formula  symmetry  case  functional  remark  result  measured
KY₂BiO₆  R3, no. 146  at 8 GPa  r2SCAN+D3(BJ)  -  cell volume per atom 14 Å³ per atom  -
LaSH  P6₃/mmc, no. 194  -  PET-OMat-S (machine-learned potential)  -  enthalpy of formation -1.6 eV/atom  -
Zn₃S₂Te  P3m1, no. 156  -  DFT (PBEsol)  -  enthalpy of formation -0.6 eV/atom  -
LaAuSe₂  Pnnm, no. 58  -  hybrid DFT (HSE06)  -  lowest zone-center optical phonon frequency (negative if imaginary) 26.82 cm-1  -
ordered PbSe₀.₇₅S₀.₂₅  Cm, no. 8  -  DFT (PBEsol)  doubtful  cell volume per atom 36 Å³ per atom  -
Si₃C  P6₃mc, no. 186  -  DFT (PBEsol)  -  bulk resistivity at room temperature 37 μΩ·cm  -
rock-salt CdSe  -  (001)-plane biaxial strain: +2%, cell clamped out of plane  MS-B86bl  -  DOS within ~0.2 eV of E_F 0.273 states/eV per atom; average Fermi velocity 3.395 10⁵ m/s; strain energy E_s 6.838 meV atom⁻¹; mean biaxial stress (tension positive) 2.564 GPa  -
ScPdAu4  C2/m  -  DFT (PBEsol)  without LO-TO splitting  maximum zone-center phonon frequency (no LO-TO splitting) 215 cm-1  -
VGeSb  I4mm, no. 107  -  DFT-LDA  -  cell volume per atom 16 Å³ per atom  -
Au  Fm-3m  +1.5% uniaxial strain along [111], other dimensions held  MS0  -  DOS within ~0.2 eV of E_F 0.283 states/eV per atom; average Fermi velocity 13.46 10⁵ m/s; direction-averaged Drude plasma frequency 8.988 eV; Drude plasma frequency for light polarized in the basal plane 9.027 eV; ħω_p,c 8.910 eV; directionally averaged resistivity–mean free path product 8.347 10⁻¹⁶ Ω m²  unstrained Au (Fm-3m): plasma energy 8.45 eV (Drude fit to optical data), plasma energy 9.06 eV (Drude fit to measured dielectric function), plasma energy 8.6 eV (Drude fit to optical data)
La₂Ag₂O₅  C2/m, no. 12  under biaxial strain of -3% in the (100) plane  DFT (PBEsol)  without LO-TO splitting  maximum zone-center phonon frequency (no LO-TO splitting) 607 cm-1  -
MgIn₃O  Pm3̄m, no. 221  at the lattice parameters of MgY₃O  hybrid DFT (HSE06)  without LO-TO splitting  maximum zone-center phonon frequency (no LO-TO splitting) 127 cm-1  -
ordered LiAgSe₀.₅S₀.₅  Pm, no. 6  -  DFT (r2SCAN)  -  cell volume per atom 19 Å³ per atom  -
MgMoN2  P63/mmc  +2% uniaxial strain along [0001]  DFT (PBEsol)  -  computed lowest direct bandgap 1.742 eV  -
ordered AlAs₀.₄Sb₀.₆  R3m, no. 160  -  DFT (PBEsol)  -  bulk modulus K 59 GPa  -
MoPt  Pmma, no. 51  uniaxial [001] strain of -1%  DFT (PBEsol)  -  DOS within ~0.2 eV of E_F 0.751 states/eV per atom; average Fermi velocity 3.673 10⁵ m/s; strain energy E_s 2.160 meV atom⁻¹; uniaxial stress (+ tensile, − compressive) -4.489 GPa  -